DFT results

crystal & symmetry & functional & volume [Å³/atom] & experimental value \\
\hline
TaVO₅ & #2 & CHGNet 0.3.0 (machine-learned potential) & 11.7 & TaVO5 (Pnma): volume = 16.19 Å³/atom (diffraction) \\
SmVO4 & I41/a & PBEsol & 12.2 & SmVO4 (I41/amd): volume = 13.89 Å³/atom (diffraction) \\
Ti4CSb2 & I4/mmm & r²SCAN+SOC & 17.3 & - \\
Zr3Ir2PdAl3 & P-62m & MACE-MPA-0 (machine-learned potential) & 17.4 & - \\
Mg₃PdAl₃Ge₂ & #189 & HSE06 & 17.6 & - \\
PtCu4 & I4/mmm & r²SCAN & 12.3 & - \\
SiGe & P4122 & WC & 21.4 & - \\
Hf₂ZrW₃N₆ & #143 & BEEF-vdW & 11.8 & - \\
Zn₂Sn₂SiGeO₁₀ & #5 & SG4 & 12.8 & - \\
Y₂Ga₂Se & #166 & SevenNet-0 (machine-learned potential) & 22.7 & - \\
fcc Pd & - & r²SCAN & 14.9 & volume = 14.75 Å³/atom (diffraction) \\
Nb₂CSTe & #156 & r²SCAN+D3(BJ) & 17.6 & - \\
C15 NbCr2 & Fd-3m & HSE12s & 13.4 & volume = 14.13 Å³/atom (diffraction) \\
Ba₅Au₂O₈ & #139 & SevenNet-l3i5+D3(BJ) (machine-learned potential) & 17.8 & - \\
Sc₂Zr₂O₇ & #12 & r²SCAN & 14.7 & - \\
ZrVN₂ & #123 & r²SCAN & 10.9 & - \\
TiMoGe₄ & #22 & PBEsol & 15.2 & - \\
Nb₃VO₁₀ & #6 & HSE06+D3 & 13.3 & - \\
Ti₄SiN₂ & #63 & LDA & 11.6 & - \\
Cu4Zn2AlGa3 & Pmm2 & PBEsol & 14.3 & - \\
Li₂Cu₂TiS₄ & #121 & MACE-MPA-0 (machine-learned potential) & 19.3 & - \\
WCo₂Pt & #119 & PBEsol & 12.6 & - \\
Cu₁₂AlSn₃ & #187 & PBEsol & 13.5 & - \\
VNi₅P & #123 & r²SCAN & 11.3 & - \\
WTi3O8 & Immm & MACE-MPA-0 (machine-learned potential) & 11.1 & - \\
RuCu & #187 & MACE-MPA-0 (machine-learned potential) & 13.2 & - \\
VCr₂Mn₃ & #123 & PET-OMat-S (machine-learned potential) & 11.4 & - \\
Mo₃WPt₈ & #12 & PET-OMAD-S (machine-learned potential) & 14.9 & - \\
Pt₁₀LiPdAg₄ & #65 & r²SCAN & 15.5 & - \\
Ru₅Ge & #10 & PET-MAD-S 1.6 (machine-learned potential) & 13.8 & - \\
MoPt4 & I4/mmm & EAM (force field) & 15.2 & - \\
V₂Ni₈AlGa & #2 & r²SCAN+rVV10 & 11.1 & - \\